Simulation summary

| Crystal | Symmetry | Case | Functional | Remark | Calculated energy band gap [eV] | observed |
|---|---|---|---|---|---|---|
| tungsten triselenide | P4/nmm | - | WC | - | 0.00 | - |
| PbGeTi₂O₆ | P4/mmm | - | DFT (PBE) | - | 1.72 | - |
| FeNiB₂ | Amm2 | uniaxial strain ε = -1.5% along [100] | DFT (PBE) | - | 0.00 | - |
| Mg5ZnO6 | Cmmm | - | r2SCAN meta-GGA | - | 3.55 | - |
| cubic perovskite sodium metatantalate | - | biaxially strained by +1% in the (001) plane | HSE06@PBE | - | 4.08 | unstrained NaTaO3 (orthorhombic, Pnma): band gap 4.1 eV (direct) |
| MnFe₂Pt | Pmm2 | uniaxial strain ε = +1.5% along [010] | DFT-LDA | - | 0.00 | - |
| LuCo₃B₂ | P6/mmm | in the unit cell of LuOs₃B₂ | PW91 | - | 0.00 | - |
| NaBaZrBiO₆ | I-4m2 | - | DFT (PBE) | - | 1.17 | - |
| WMo3Te8 | P-6m2 | +3% uniaxial strain along [1-100], other dimensions held | r2SCAN+rVV10 | - | 0.71 | - |
| FeB-type titanium monosilicide | - | biaxially strained by +2% in the (001) plane | DFT (PBEsol) | - | 0.00 | unstrained TiSi (Pnma): band gap 0 eV (metallic, no gap) |
| MgZnO₂ | P4/mmm | - | PBE0@PBE | - | 3.99 | Mg0.5Zn0.5O (alloy): band gap 4.5 eV (film) |
| SnSi₃ | P-4m2 | - | DFT (PBE) | - | 0.26 | - |
| Ti₂MoS₄Se₂ | - | 2D sheet, in the unit cell of W₂MoS₄Se₂ | GFN1-xTB (tight binding) | doubtful: the gap is so narrow that the bands may be crossed or inverted | 0.14 | - |
| zinc-blende beryllium monosulfide | - | - | HSE06@PBE | - | 4.07 | band gap 5.5 eV |
| cubic strontium tin oxide | - | - | HSE06 hybrid DFT | - | 2.62 | SrSnO3 (Pnma): band gap 3.93 eV |
| HfTi₂TaSi₄ | Pmmm | - | DFT (PBEsol) | - | 0.00 | - |
| HfSiO4 | P-3m1 | - | HSE06 hybrid DFT | - | 5.34 | HfSiO4 (amorphous): band gap 6.0 eV |
| Fe₃GaB | Pm-3m | spin-paired calculation | PW91 | - | 0.00 | - |
| Ba2ZrTiO6 | Fm-3m | +1.5% uniaxial strain along [110], other dimensions held | PBE0+D3(BJ) | - | 4.58 | unstrained Ba2ZrTiO6 (alloy, Pm-3m): band gap 3.3 eV (diffuse reflectance) |
| Al₃AsSb₂ | Imm2 | - | GW (G0W0 from PBE) | - | 1.69 | - |
| TiSiC₂ | P3m1 | in the unit cell of ZrSiC₂ | HSE06 hybrid DFT | - | 1.61 | - |
| Cu₂AlGaO₄ | P-3m1 | - | GW (G0W0 from PBE) | - | 2.33 | CuAl0.5Ga0.5O2 (alloy, R-3m): band gap 2.84 eV (optical absorption) |
| K2NaNb3S9 | P3m1 | - | PBEsol0 | - | 1.85 | - |
| tetrabromogermane | P2₁/c | biaxially strained by +1.5% in the (001) plane | HSE06@PBE | - | 4.18 | - |